{"formula": "ordered Cd0.5Zn0.5S0.75Se0.25", "sg": "P3m1, No. 156", "xc": "PBE", "heat of formation [eV atom⁻¹]": -0.67}
{"formula": "Ca2CuO2Cl2", "sg": "I4/mmm", "lab value": "volume = 15.99 Å³/atom (diffraction)", "xc": "LDA", "cell volume per atom [A^3/atom]": 15.0}
{"formula": "CoAg3", "sg": "P-6m2", "case": "+2% biaxial strain in the (0001) plane", "xc": "EAM (force field)", "cell volume per atom [A^3/atom]": 16.0}
{"formula": "Na", "sg": "Im-3m", "lab value": "volume = 37.98 Å³/atom (78 K, diffraction)", "xc": "rSCAN", "cell volume per atom [A^3/atom]": 38.4}
{"formula": "CaOsSe3", "sg": "I4/mcm, No. 140", "xc": "MACE-MPA-0 (machine-learned potential)", "remark": "without LO-TO splitting", "highest-frequency Γ mode without LO–TO splitting [cm⁻¹]": 235}
{"formula": "ordered In0.25Ga0.25Al0.5P", "sg": "Pm, No. 6", "xc": "HSE06@PBE", "calculated direct gap Eg,dir [eV]": 2.104}
{"formula": "Ti2NbVN4", "sg": "C2/m, No. 12", "xc": "PET-MAD-S 1.6 (machine-learned potential)", "lowest q = 0 optical phonon frequency ν_opt (minus sign if imaginary) [cm⁻¹]": -238.4}
{"formula": "SbB7N8", "sg": "Cm", "case": "-0.75% uniaxial strain along [010]", "xc": "PBE+D3(BJ)", "calculated VBM–CBM gap [eV]": 0.00}